Computed values

PBEsol run on KNaLi2Be4P4 (space group C2/m) finished: a-axis lattice constant = 17.69 Å, lattice parameter b = 3.660 Å, unit-cell parameter c = 6.345 Å, ρ_calc = 2.043 g/cm3, average nearest-neighbor distance = 2.380 Å, β angle of the conventional unit cell = 111.0 deg
r2SCAN run on TaMn (space group Pm-3m) finished: a-axis lattice constant = 3.048 Å, ρ_calc = 13.83 g/cm3, average nearest-neighbor distance = 2.640 Å
r2SCAN run on cadmium zinc sulfide (CdZn3S4) (space group R3m), under 0.5 GPa finished: a-axis lattice constant = 3.873 Å, unit-cell parameter c = 38.40 Å, ρ_calc = 4.363 g/cm3, average nearest-neighbor distance = 2.347 Å, average distance from the Zn site to its 4 nearest neighbors = 2.348 Å
HSE06 run on potassium sodium chloride (KNa4Cl5) (space group R-3m) finished: a-axis lattice constant = 4.084 Å, unit-cell parameter c = 50.41 Å, ρ_calc = 2.109 g/cm3, average nearest-neighbor distance = 2.874 Å
r2SCAN run on paramontroseite VO2 (space group Pnma), under biaxial strain of +2% in the (001) plane finished: a-axis lattice constant = 9.467 Å, lattice parameter b = 2.892 Å, unit-cell parameter c = 4.721 Å, ρ_calc = 4.263 g/cm3, average nearest-neighbor distance = 1.853 Å, shortest V–neighbor distance in the first coordination shell = 1.843 Å; vs experimental value: VO2 (Pnma): a = 9.446 Å (quoted from Muller and Joubert, on the paper's own axes); unstrained VO2 (paramontroseite, orthorhombic, Pnma): density = 4 g/cm³
HSE06 run on Pb3STe2 (space group I4/mmm) finished: a-axis lattice constant = 4.505 Å, unit-cell parameter c = 18.97 Å, ρ_calc = 7.841 g/cm3, average nearest-neighbor distance = 3.071 Å, average distance between Te and its 6 nearest neighbours = 3.220 Å
r2SCAN run on TaNbAsP3 (space group P1) finished: a-axis lattice constant = 3.315 Å, lattice parameter b = 4.784 Å, unit-cell parameter c = 6.930 Å, ρ_calc = 7.379 g/cm3, average nearest-neighbor distance = 2.502 Å, average distance between As and its 6 nearest neighbours = 2.644 Å
r2SCAN run on cadmium mercury telluride (Cd6HgTe7) (space group R3m) finished: a-axis lattice constant = 4.641 Å, unit-cell parameter c = 79.48 Å, ρ_calc = 5.943 g/cm3, average nearest-neighbor distance = 2.840 Å
r2SCAN run on intermetallic Co4PdPt3 (space group I4/mmm) finished: a-axis lattice constant = 5.353 Å, unit-cell parameter c = 7.448 Å, ρ_calc = 14.43 g/cm3, average nearest-neighbor distance = 2.655 Å
r2SCAN+D3(BJ) run on hafnium titanium telluride (HfTi2Te6) (space group P-31m) finished: a-axis lattice constant = 6.669 Å, unit-cell parameter c = 6.608 Å, ρ_calc = 6.783 g/cm3, average nearest-neighbor distance = 2.788 Å
r2SCAN run on cobalt aluminum germanide (Co2AlGe2) (space group P-3m1), under biaxial strain of +1% in the (0001) plane finished: a-axis lattice constant = 4.063 Å, unit-cell parameter c = 4.696 Å, ρ_calc = 7.177 g/cm3, average nearest-neighbor distance = 2.366 Å, shortest Ge–neighbor distance in the first coordination shell = 2.344 Å, distance from Ge to its farthest first-shell neighbor = 2.849 Å
r2SCAN+rVV10 run on calcium lead bromide (CaPb2Br6) (space group C2/m) finished: a-axis lattice constant = 17.48 Å, lattice parameter b = 4.350 Å, unit-cell parameter c = 7.878 Å, ρ_calc = 5.179 g/cm3, average nearest-neighbor distance = 2.921 Å, β angle of the conventional unit cell = 90.06 deg